We ran PET-OMAD-S (machine-learned potential) on rhombohedral Ca3GeN3 (R-3, no. 148) and found that its incompressibility is 92 GPa.
We ran r2SCAN on a neutral hydrogen interstitial in rhombohedral As3Sc8SeTe3 (R-3m, no. 166) (supercell of 30 atoms) and found that its near-Fermi-level density of states (DOS, window half-width ≈ 0.4 eV) is 0.535 states/eV per atom.
We ran HSE06 on tetragonal OPb2Po (P4/nmm, no. 129) and found that its atomic volume is 28.0 Å^3/atom.
We ran PET-OMat-S (machine-learned potential) on tetragonal PdVW (P4/nmm, no. 129) and found that its G_Hill is 21.67 GPa, its polycrystalline Young's modulus (Hill) is 62.63 GPa, its elastic stiffness constant C11 is 229.6 GPa, its elastic stiffness constant C12 is 152.8 GPa, its elastic stiffness constant C13 is 198.4 GPa and its elastic stiffness constant C33 is 212.0 GPa.
When the (11-20) face of trigonal F6LiRbRu (P312, no. 149) (5.3 Å thick) is calculated with HSEsol (remark: doubtful: the run may have ended in a false, metastable or unconverged electronic or spin state), the calculated bandgap energy is 2.66 eV.
When a neutral native tantalum interstitial in trigonal C2Sn2Ta3Ti (P3m1, no. 156) (32-atom supercell, referenced to the pure elements) is calculated with HSE06 (remark: doubtful: it includes the strain energy of another functional's geometry), the ΔEf is 6.72 eV.
We ran HSE06 on iron on the iridium site in trigonal Ir2Rh7 (P-31m, no. 162) (1 of 6 replaced) (remark: doubtful: it includes the strain energy of another functional's geometry) and found that its substitution energy E_sub is -0.54 eV.
When SrRuGe3 (P63/mmc) is calculated with PBEsol, the atomic volume is 19.0 Å^3/atom.
We ran HISS on arsenic on the aluminum site in 2H delafossite AlCuO2 (1 of 8 replaced) and found that its calculated max. energy gap near EF is 3.068 eV and its calculated energy of the lowest unoccupied state relative to the highest occupied state is 3.068 eV.
We ran PET-OMat-S (machine-learned potential) on neutral germanium on the titanium site in tetragonal GeHfTi (P4/nmm, no. 129) (24-atom supercell, referenced to the pure elements) and found that its ΔEf is 0.33 eV.
When zirconium on the vanadium site in orthorhombic GeTaV (Pnma, no. 62) (25% Zr-doped) is calculated with PBEsol, the near-Fermi-level density of states (DOS, window half-width ≈ 0.4 eV) is 0.429 states/eV per atom.
When the (10-11) face of rhombohedral Pt3Ru2 (R-3m, no. 166) (7.0 Å thick) is calculated with r2SCAN, the average nearest-neighbor distance ⟨dNN⟩ is 2.599 Å, the extent of the slab's atomic coordinates along the surface normal is 5.493 Å and the shortest interatomic distance is 2.507 Å.
We ran HSEsol on ScPt4In3 (C2/m) (remark: doubtful: the cells may differ in a second way, such as a distortion that only some of them made, so their differences needn't come from the stated change) and found that its near-Fermi-level density of states (DOS, window half-width ≈ 0.4 eV) is 0.289 states/eV per atom.
We ran GAM on the (001) surface of PbO (P212121) (13.0 Å film) (remark: doubtful: it includes the strain energy of another functional's geometry) and found that its surface energy γ is 0.28 J/m2.
When tetragonal CuPd3Pt2 (P4/mmm, no. 123) is calculated with r2SCAN+SOC, the near-Fermi-level density of states (DOS, window half-width ≈ 0.2 eV) is 1.320 states/eV per atom.
When CdI3 (C2) is calculated with DD-r2SCANH, the calculated max. energy gap near EF is 3.596 eV and the calculated energy of the lowest unoccupied state relative to the highest occupied state is 3.596 eV.
When a neutral vacant chromium site in tetragonal CCrFe2Ga (P4/mmm, no. 123) (30-atom supercell, referenced to the pure elements) is calculated with PET-OMat-S (machine-learned potential), the ΔEf is 1.26 eV.
We ran r2SCAN+SOC on NbPtPd4 (Cmmm) and found that its near-Fermi-level density of states (DOS, window half-width ≈ 0.2 eV) is 0.649 states/eV per atom.
When the (11-20) face of rhombohedral Cd2Se3TeZn2 (R3m, no. 160) (8.4 Å thick) is calculated with HISS+SOC, the electron affinity (EA) is 3.75 eV.
When the (10-10) surface of PdGaO2 (R-3m) (8.4 Å film) is calculated with PBEsol, the surface energy γ is 1.75 J/m2.
When orthorhombic O6V2Zn (Amm2, no. 38) is calculated with PBEsol (remark: without LO-TO splitting), the maximum zone-center phonon frequency (no LO-TO splitting) is 1063 1/cm. Experimentally, O6V2Zn (C2/m) has a highest zone-centre phonon of 914 cm⁻¹ (powder, Raman).
We ran HSE06 on the (11-20) face of trigonal Cu2Ga2ScY (P-3m1, no. 164) (6.4 Å thick) and found that its near-Fermi-level density of states (DOS, window half-width ≈ 0.2 eV) is 0.587 states/eV per atom.
When a neutral native vanadium interstitial in orthorhombic NbO10Ta2V (Amm2, no. 38) (supercell of 28 atoms) is calculated with SCAN, the net spin magnetic moment per cell is 5 Bohr magnetons and the largest local magnetic moment (spin contribution) is 1.861 Bohr magnetons.
When the (010) face of orthorhombic Al2Mn (Fddd, no. 70) (7.9 Å thick) is calculated with r2SCAN, the calculated bandgap energy is 0.00 eV.
We ran LDA on Mn2Cr3AlSe8 (R-3m) and found that its largest local magnetic moment (spin contribution) is 4.099 Bohr magnetons.
We ran PBEsol on tetragonal CoSiY (P4/nmm, no. 129) and found that its near-Fermi-level density of states (DOS, window half-width ≈ 0.4 eV) is 0.878 states/eV per atom.
We ran r2SCAN on a neutral vacant hafnium site (site 2 of 2) in rhombohedral ordered HfAs0.5P0.5 (R3m, no. 160) (supercell of 52 atoms) and found that its mean outward displacement of first-shell atoms from the defect site is -0.003 Å and its greatest distance moved by any host atom is 0.097 Å.
We ran MS1 on monoclinic BaIn8Mg4 (C2/m, no. 12) and found that its near-Fermi-level density of states (DOS, window half-width ≈ 0.4 eV) is 0.388 states/eV per atom.
When Y3Ni2Ag3 (P-62m) is calculated with r2SCAN, the near-Fermi-level density of states (DOS, window half-width ≈ 0.4 eV) is 0.605 states/eV per atom.
When tetragonal Al4RhSi2Sr (P4/mmm, no. 123) is calculated with optB88-vdW, the near-Fermi-level density of states (DOS, window half-width ≈ 0.4 eV) is 0.242 states/eV per atom.
When a two-dimensional (2D) nanosheet of 16H polytype of CdI2 (P6_3mc, no. 186) (layer count 3) is calculated with r2SCAN+D3(BJ), the E_vac − E_VBM is 6.62 eV.
When a neutral vacant hafnium site (next to 8 Hf and 4 In) in tetragonal ordered Hf3In0.5Al0.5 (P4/mmm, no. 123) (supercell of 32 atoms) is calculated with r2SCAN, the mean outward displacement of first-shell atoms from the defect site is -0.026 Å and the greatest distance moved by any host atom is 0.040 Å.